KBaSrPt (space group P3m1)
functional: r2SCAN+rVV10
V/N: 48.5 Å^3/atom

rhombohedral NbVC$_{2}$ (space group #166)
functional: r²SCAN
V/N: 10.1 Å^3/atom

CsGaS$_{2}$-mC16
functional: r2SCAN+rVV10
V/N: 30.2 Å^3/atom
experimental value: volume = 30.83 Å³/atom (diffraction)

trigonal Zn (space group #164)
functional: r²SCAN
V/N: 14.7 Å^3/atom
experimental value: Zn (P63/mmc): volume = 15.21 Å³/atom (diffraction)

La4Gd2O9 (space group C2/m)
functional: r²SCAN
V/N: 16.2 Å^3/atom

orthorhombic HAsO$_{2}$ (space group #35)
functional: r²SCAN
V/N: 12.7 Å^3/atom

tetragonal Sc$_{2}$NiGa$_{8}$ (space group #123)
functional: r²SCAN
V/N: 16.3 Å^3/atom

tetragonal La$_{4}$Cu$_{4}$O$_{4}$Se$_{3}$S (space group #99)
functional: r²SCAN
V/N: 17.8 Å^3/atom

Gd5Ni2 (space group C2/c)
functional: r²SCAN
V/N: 26.2 Å^3/atom

tetragonal Ta$_{2}$N$_{3}$ (space group #115)
functional: LDA
V/N: 9.9 Å^3/atom

monoclinic ordered Sr$_{0.2}$Ca$_{0.8}$O (space group #12)
functional: r²SCAN
V/N: 14.5 Å^3/atom

trigonal Ba$_{2}$Ni$_{3}$ (space group #164)
functional: GGA-PBEsol
V/N: 26.7 Å^3/atom